compound	symmetry	theory	result	experiment
Al$_2$FeGe	Pmma, no. 51	r2SCAN	density 4.92 g/cm³; energy above competing phases 37 meV/atom; cohesive energy 4.08 eV/atom; states at Fermi level 0.05 per eV per atom	-
Mo$_3$IrTe$_5$	P$\bar{1}$, no. 2	r2SCAN	volume 28.2 Å³/atom	-
Be$_3$CoO	P$\bar{4}$m2, no. 115	r2SCAN	density 4.09 g/cm³; cohesive energy 4.81 eV/atom; states at Fermi level 0.202 per eV per atom	-
InSiTe$_3$	R$\bar{3}$, no. 148	r2SCAN+rVV10	volume 31.3 Å³/atom	-
CuPd$_2$V	Pmmm, no. 47	r2SCAN	volume 13.8 Å³/atom	-
Pd2AuGaO5	C2/m	r2SCAN	formation energy -0.86 eV/atom	-
Y2ZnAs2Se	R3m	r2SCAN+rVV10	net magnetic moment 0.00 μB/atom	-
manganese(III) oxide hydroxide	Cc, no. 9	r2SCAN+U	spin polarisation of a current along its best direction 0.00 %; largest altermagnetic splitting 0.00 eV; mean altermagnetic splitting 0.000 eV; lead of the best altermagnetic order over the best other -18.1 meV per magnetic atom	-
VSb$_2$Te$_4$	R$\bar{3}$m, no. 166	r2SCAN+rVV10	volume 30.2 Å³/atom	-
Cu5O7	C2/c	r2SCAN	computed band gap 0.00 eV	-
CuTaO3	R-3c	HSE06	computed least direct gap 2.14 eV; computed band gap with spin-orbit coupling 2.06 eV	band gap 2.23 eV (powder, diffuse reflectance)
Co$_3$YSi	I4mm, no. 107	r2SCAN	volume 14.7 Å³/atom	-